Simulation summary

We ran r²SCAN on substitutional vanadium on the Mo site (site 2 of 4) in Mo<sub>7</sub>Ti (#123) (1 out of 28) and found that its lattice constant a is 4.445 Å, its lattice constant c is 6.286 Å, its mean distance from the doped site to its 8 nearest neighbours is 2.718 Å and its change in volume per atom is -0.438 %.

When a Ti<sub>5</sub>Se<sub>4</sub>(110) slab (#87) (20.3 Å thin film) is calculated with r²SCAN, the work function is 3.6 eV.

When Ba2SrFe2SnO9 (P-3m1) is calculated with PBEsol+DMFT, the computed band gap is 0.0 eV.

When AlPt5P (P4/mmm) is calculated with PBEsol, the volume is 15 Å³/atom.

We ran PBEsol on a (110) film of Y2RuCo (about 7 Å thick, with Cu for the outermost Co) and found that its density of states within about 0.2 eV of the Fermi level is 0.785 states/eV per atom.

We ran SOGGA on HfCuMgO<sub>4</sub> (#74) and found that its net magnetic moment is 0.1 μB/atom.

We ran HSE06 on RhLaBN (#129) and found that its density of states within about 0.2 eV of the Fermi level is 0.170 states/eV per atom.

When a Sn<sub>5</sub>GeSe<sub>6</sub>(010) slab (#12) (12.5 Å thin film) is calculated with HSE12s (remark: doubtful: it includes the strain energy of another functional's geometry), the surface energy is 0.1 J/m2.

When substitutional Hf on the Sc site (site 4 of 4) in AlSc<sub>4</sub>YN<sub>6</sub> (#6) (1 out of 16) is calculated with HSE06 (remark: doubtful: the cells may differ in a second way, such as a distortion that only some of them made, so their differences needn't come from the stated change), the computed widest gap near the Fermi level is 1.181 eV.

We ran SevenNet-0 (machine-learned potential) on a neutral In-on-Cu antisite in In<sub>4</sub>CuCa (#11) (pure-element reservoirs, 24-atom supercell) and found that its formation energy is 0.5 eV.

When a sheet of In8Te2Se3S3 is calculated with HSE06, the computed widest gap near the Fermi level is 1.965 eV and the computed gap between filled and empty levels is 1.965 eV.

We ran MACE-MPA-0 (machine-learned potential) on Ni<sub>5</sub>Fe (#65) (remark: without LO-TO splitting) and found that its highest zone-center phonon frequency is 263 cm-1.

When a neutral Ag-on-Cu antisite in VCu<sub>2</sub>AgSe<sub>4</sub> (#111) (pure-element reservoirs, 32-atom supercell) is calculated with MS1 (remark: doubtful: it includes the strain energy of another functional's geometry), the formation energy is 0.5 eV.

When an Au<sub>4</sub>PdSc(010) slab (#12) (4.3 Å thin film) is calculated with v2-sregTM, the density of states within about 0.2 eV of the Fermi level is 0.651 states/eV per atom.

When wolframite-type WMgO<sub>4</sub> (#13) is calculated with PBEsol+SOC, the computed widest gap near the Fermi level is 3.397 eV and the computed gap between filled and empty levels is 3.397 eV. Experiment gives it an optical gap of 4.17 eV (at an unstated temperature, by ultraviolet–visible spectroscopy, on a sample made by solid-state reaction).

When Pt substituting for Ni in Ti2Ni (Fd-3m) (1 in 8) is calculated with HSE06 (remark: doubtful: it includes the strain energy of another functional's geometry), the substitution energy is -1.8 eV.

We ran HSE06 on substitutional Mn on the Ta site in TaTe<sub>4</sub> (#15) (1 out of 6) (remark: doubtful: the moment doesn't fit the electron count, so bands are partly filled on this k-mesh) and found that its computed gap between filled and empty levels is 0.000 eV, its net spin moment of the cell is 5 μB and its largest spin moment on one atom is 4.239 μB.

We ran HLE17 on C2MnN2S2 (P-1) and found that its largest spin moment on one atom is 4.546 μB. In experiments on C2MnN2S2 (C2/m), the ordered moment is 4.02 μB (for Mn, at 1.5 K, by neutron diffraction, on a powder).

We ran r2SCAN+SOC on a neutral missing Mg atom in ZnPdZrMg (#216) (supercell size: 32 atoms) and found that its density of states within about 0.4 eV of the Fermi level is 0.489 states/eV per atom.

We ran r2SCAN+rVV10 on substitutional Cr on the Ge site in chalcopyrite ZnGeAs<sub>2</sub> (1 out of 8) and found that its substitution energy is 0.9 eV.

We ran LDA on a MnB(001) slab (#63) (13.2 Å thin film) (remark: doubtful: it includes the strain energy of another functional's geometry) and found that its surface energy is 3.8 J/m2.

We ran r²SCAN on Zn<sub>6</sub>Mg<sub>2</sub>Cs<sub>2</sub>AsP<sub>5</sub> (#42) and found that its volume is 23 Å³/atom.

When a scheelite-type VLuO<sub>4</sub>(101) slab (9.0 Å thin film) is calculated with WC, the ionization energy is 6.0 eV.

We ran r²SCAN on a neutral missing Zn atom in ZnRh<sub>5</sub>Mg<sub>4</sub> (#123) (supercell size: 40 atoms) and found that its density of states within about 0.4 eV of the Fermi level is 0.793 states/eV per atom.

When GaIn<sub>2</sub>Bi<sub>2</sub>SbSe<sub>9</sub> (#8) is calculated with HSE06+D3 (remark: doubtful: the cell and its end members may not have kept one structure), the energy of mixing from Bi2In2Sb2Se9 and Bi2In2Ga2Se9 in the C2/m structure is -0.921 meV/atom.

When a MoTa<sub>3</sub>Si<sub>2</sub>(110) slab (#42) (4.3 Å thin film) is calculated with r2SCAN+SOC (remark: doubtful: it includes the strain energy of another functional's geometry), the surface energy is 2.4 J/m2.

We ran PBEsol on a neutral missing P atom (site 2 of 2) in Al<sub>4</sub>NP<sub>2</sub>As (#25) (supercell size: 32 atoms) and found that its net spin moment of the cell is 0.987 μB and its largest spin moment on one atom is 0.028 μB.

We ran r²SCAN on a GaRu<sub>4</sub>Ti<sub>5</sub>(110) slab (#123) (4.3 Å thin film) and found that its mean distance to the nearest neighbour is 2.494 Å, its distance between the film's outermost nuclei is 2.293 Å and its shortest distance between two atoms is 2.440 Å.

We ran r²SCAN on a ZnCd<sub>2</sub>S<sub>2</sub>Te(100) slab (#44) (6.2 Å thin film) (remark: doubtful: the cells may differ in a second way, such as a distortion that only some of them made, so their differences needn't come from the stated change) and found that its surface energy is 0.4 J/m2.

We ran HSE06 on a PdBaO<sub>3</sub>(010) slab (#12) (8.4 Å thin film) and found that its computed band gap is 2.7 eV.

We ran PET-MAD-S 1.6 (machine-learned potential) on an AlZnCu<sub>2</sub>Sc<sub>4</sub>(11-20) slab (#166) (11.6 Å thin film) and found that its surface energy is 1.5 J/m2.

We ran HLE17 on V4Ru8GaSi3 (Pmmm) and found that its net magnetic moment is 0.3 μB/atom.